Computed values

We ran PBE on ordered Ga₀.₅Al₁.₅S₃ (space group R3) (biaxially strained by +1.6% in the (0001) plane, cell otherwise fixed) (remark: without LO-TO splitting) and found that its maximum zone-center phonon frequency (no LO-TO splitting) is 362 1/cm. We ran PBEsol on CuInAl (space group Fmmm) and found that its unit-cell parameter a is 5.077 Å, its lattice parameter b is 8.851 Å, its cell length c is 9.030 Å, its D_calc is 6.723 g/cc and its avg. NN distance r_NN is 2.637 Å. When the lead cadmium tin selenide Pb₃CdSn₂Se₆ (space group Cmmm) (keeping the Pb₃CdSn₂S₆ lattice) is calculated with WC (remark: doubtful), the electronic density of states near the Fermi level (within about 0.4 eV) is 0.093 states/eV per atom. When SnSi₂O₆ (space group C2) (under biaxial strain of -1.6% in the (001) plane) is calculated with HSE06@PBE, the calculated E_g (direct) is 5.293 eV. We ran PBE on Na4PNF2 (space group P3m1) and found that its formation energy per atom is -1.27 eV per atom. When PtFe intermetallic (space group Pm3̄m) is calculated with SevenNet-l3i5 (machine-learned potential) (remark: not the ground state), the formation energy per atom is -0.17 eV per atom. When PtFe (P4/mmm) is measured, the formation enthalpy is -45.9 kJ/mol, or -0.238 eV per atom (give or take 0.02). We ran LDA on the scandium aluminum gallium oxide ScAl₂GaO₆ (space group R3) ([11̄00]–[0001] shear strain: +3.38%) (remark: doubtful) and found that its hole conductivity effective mass (directional harmonic mean) is 3.795 mₑ. We ran r²SCAN on ordered PdGe₀.₅Si₀.₅ (space group Pmn2₁) (under biaxial strain of +0.75% in the (001) plane) and found that its unit-cell parameter a is 3.489 Å, its lattice parameter b is 5.792 Å, its cell length c is 6.167 Å, its D_calc is 8.355 g/cc, its avg. NN distance r_NN is 2.476 Å and its shortest center-to-vertex distance in the Ge coordination polyhedron is 2.518 Å. When YTiO3 (space group Pm-3m) is calculated with PET-OMat-S (machine-learned potential), the lowest zone-center optical phonon frequency (negative if imaginary) is -136.0 1/cm. We ran PBE on the scandium cobalt phosphide ScCo₆P₄ (space group P6̄m2) and found that its calculated E_g sampled on the k-grid (possibly larger than the full-zone gap, set to 0 when less than 0.1 eV) is 0.00 eV. When ordered Mg₀.₅Zn₀.₅O (space group P3m1) is calculated with GW (G₀W₀@PBE), the calculated VBM–CBM gap is 3.05 eV. As measured, Mg0.5Zn0.5O (alloy) has a band gap of 4.5 eV (film). When the magnesium iron telluride Mg₃FeTe₄ (space group P4̄m2) is calculated with revPBE, the magnetic moment is 0.00 μ_B/atom. We ran PBEsol on TaSi7C8 (space group R3m) (remark: doubtful: it includes the strain energy of another functional's geometry) and found that its formation energy per atom is -0.13 eV per atom. When Ta₅C₂N₃ (space group R3̄m) (at 8 GPa) is calculated with LAK, the electronic density of states near the Fermi level (within about 0.2 eV) is 0.348 states/eV per atom. When α-GeSe (space group Pnma) is calculated with vdW-DF-cx, the formation energy per atom is -0.29 eV per atom. When it is measured, the formation enthalpy is -50.3 kJ/mol (298.15 K). We ran PBEsol on Fe₄S₃F₅ (space group Cmcm) (remark: not the ground state) and found that its magnetic moment is 1.24 μ_B/atom.